{"compound": "SrAg2Br4", "space_group": "I422", "method": "r²SCAN+rVV10", "remark": "without LO-TO splitting", "highest-frequency Γ mode without LO–TO splitting [cm^-1]": 167}
{"compound": "mercury tungsten oxide HgWO4", "space_group": "C2/c, #15", "method": "r²SCAN+D4", "remark": "without LO-TO splitting", "highest-frequency Γ mode without LO–TO splitting [cm^-1]": 939, "experiment": "highest zone-centre phonon = 924 cm⁻¹ (powder, Raman scattering at ambient pressure)"}
{"compound": "GaOBr", "space_group": "Pmmn", "method": "r²SCAN+rVV10", "remark": "without LO-TO splitting", "highest-frequency Γ mode without LO–TO splitting [cm^-1]": 727}
{"compound": "Na3O4P", "space_group": "Pnma, #62", "method": "r²SCAN", "remark": "without LO-TO splitting", "highest-frequency Γ mode without LO–TO splitting [cm^-1]": 1094}
{"compound": "strontium bismuth vanadium oxide Sr2BiVO6", "space_group": "Cmc21, #36", "method": "r²SCAN", "remark": "without LO-TO splitting", "highest-frequency Γ mode without LO–TO splitting [cm^-1]": 849}
{"compound": "BaGa2GeS6", "space_group": "P1", "method": "r²SCAN+rVV10", "remark": "without LO-TO splitting", "highest-frequency Γ mode without LO–TO splitting [cm^-1]": 407}
{"compound": "delafossite-type CuN2Nb", "method": "r²SCAN", "remark": "without LO-TO splitting", "highest-frequency Γ mode without LO–TO splitting [cm^-1]": 777}
{"compound": "BCa3N3", "space_group": "P4/mmm, #123", "method": "r²SCAN", "remark": "without LO-TO splitting", "highest-frequency Γ mode without LO–TO splitting [cm^-1]": 1724}
{"compound": "B2F8NaRb", "space_group": "P-3, #147", "method": "r²SCAN", "remark": "without LO-TO splitting", "highest-frequency Γ mode without LO–TO splitting [cm^-1]": 1114}
{"compound": "LiSbP2Se6", "space_group": "P-31c", "method": "r²SCAN", "remark": "without LO-TO splitting", "highest-frequency Γ mode without LO–TO splitting [cm^-1]": 480}
{"compound": "AsBr2HfN", "space_group": "P21/m, #11", "method": "r²SCAN+D4", "remark": "without LO-TO splitting", "highest-frequency Γ mode without LO–TO splitting [cm^-1]": 672}
{"compound": "ScRu2NbTe2", "space_group": "P-4m2", "method": "r²SCAN", "remark": "without LO-TO splitting", "highest-frequency Γ mode without LO–TO splitting [cm^-1]": 258}
{"compound": "BaF3I3Ra2", "space_group": "P4/nmm, #129", "method": "r²SCAN", "remark": "without LO-TO splitting", "highest-frequency Γ mode without LO–TO splitting [cm^-1]": 291}
{"compound": "ClO4Ta", "space_group": "P321, #150", "method": "r²SCAN+rVV10", "remark": "without LO-TO splitting", "highest-frequency Γ mode without LO–TO splitting [cm^-1]": 947}
{"compound": "GeOsS", "space_group": "Pmn21", "method": "r²SCAN", "remark": "without LO-TO splitting", "highest-frequency Γ mode without LO–TO splitting [cm^-1]": 446}
{"compound": "low-temperature monoclinic BaBiO3", "space_group": "P21/c, #14", "method": "r²SCAN", "remark": "without LO-TO splitting", "highest-frequency Γ mode without LO–TO splitting [cm^-1]": 568, "experiment": "BaBiO3 (monoclinic distorted perovskite, C2/m): highest zone-centre phonon = 570 cm⁻¹ (Raman scattering)"}
{"compound": "Ba5Ge2S19Zr5", "space_group": "P21/m, #11", "method": "r²SCAN+rVV10", "remark": "without LO-TO splitting", "highest-frequency Γ mode without LO–TO splitting [cm^-1]": 442}
{"compound": "C4CoNaO4", "space_group": "P-43m, #215", "method": "r²SCAN", "remark": "without LO-TO splitting", "highest-frequency Γ mode without LO–TO splitting [cm^-1]": 2045}
{"compound": "calcite-type BO3Sc", "method": "r²SCAN+rVV10", "remark": "without LO-TO splitting", "highest-frequency Γ mode without LO–TO splitting [cm^-1]": 1238}
{"compound": "FSSc", "space_group": "C2/m, #12", "method": "r²SCAN+D4", "remark": "without LO-TO splitting", "highest-frequency Γ mode without LO–TO splitting [cm^-1]": 490}
{"compound": "C2N2Se2Zn", "space_group": "P41212, #92", "method": "r²SCAN", "remark": "without LO-TO splitting", "highest-frequency Γ mode without LO–TO splitting [cm^-1]": 2204}
{"compound": "barium calcium fluoride Ba2CaF6", "space_group": "P-3m1, #164", "method": "r²SCAN", "remark": "without LO-TO splitting", "highest-frequency Γ mode without LO–TO splitting [cm^-1]": 382}
{"compound": "cesium nickel selenide CsNi2Se3", "space_group": "R-3m, #166", "method": "r²SCAN+rVV10", "remark": "without LO-TO splitting", "highest-frequency Γ mode without LO–TO splitting [cm^-1]": 294}
{"compound": "bismuth beryllium oxide Bi2Be2O5", "space_group": "C2/c, #15", "method": "r²SCAN", "remark": "without LO-TO splitting", "highest-frequency Γ mode without LO–TO splitting [cm^-1]": 837}